Simulation summary

hybrid DFT (HSE06) gives RbAg15Ga16Se24S8 [P1] a volume of 24.6 Å³/atom.
r²SCAN+rVV10 predicts that Rb2AgVS4 [Fddd] has a volume of 27.5 Å³/atom. Measurements on it find a volume of 28.16 Å³/atom (diffraction).